DFT results

When LaCoBN (space group P4/nmm) is calculated with r2SCAN, the r2SCAN electron-phonon resistivity at 300 K in the lowest-resistivity direction is 31.06 uOhm cm.
When TiTaC2 (space group R-3m) is calculated with r2SCAN, the r2SCAN electron-phonon resistivity at 300 K in the lowest-resistivity direction is 15.04 uOhm cm, the resistivity anisotropy ρ_max/ρ_min (r2SCAN) is 1.04, the phonon-limited resistivity at 77 K from the Ziman formula (r2SCAN) is 1.40 uOhm cm, the temperature coefficient of the phonon-limited resistivity at 300 K is 0.46 % per K, the τ_Drude (300 K, r2SCAN) is 7.9 fs and the ħω_p (r²SCAN) is 6.36 eV.
When rock-salt ZrN (space group Fm-3m) is calculated with r2SCAN, the r2SCAN electron-phonon resistivity at 300 K in the lowest-resistivity direction is 14.45 uOhm cm, the resistivity anisotropy ρ_max/ρ_min (r2SCAN) is 1, the phonon-limited resistivity at 77 K from the Ziman formula (r2SCAN) is 1.39 uOhm cm, the temperature coefficient of the phonon-limited resistivity at 300 K in r2SCAN is 0.42 % per K, the τ_Drude (300 K, r2SCAN) is 4.3 fs and the ħω_p (r²SCAN) is 8.90 eV. Measurements on ZrN (Fm-3m) find a plasma energy of 8.08 eV (film, Drude-Lorentz fit to a published dielectric function).
We ran r2SCAN on HfBeSi (space group P6₃/mmc) and found that its r2SCAN electron-phonon resistivity at 300 K in the lowest-resistivity direction is 12.53 uOhm cm, its resistivity anisotropy ρ_max/ρ_min (r2SCAN) is 1.07, its phonon-limited resistivity at 77 K from the Ziman formula (r2SCAN) is 1.49 uOhm cm, its temperature coefficient of the phonon-limited resistivity at 300 K in r2SCAN is 0.42 % per K, its τ_Drude (300 K, r2SCAN) is 47.4 fs and its ħω_p (r²SCAN) is 2.81 eV.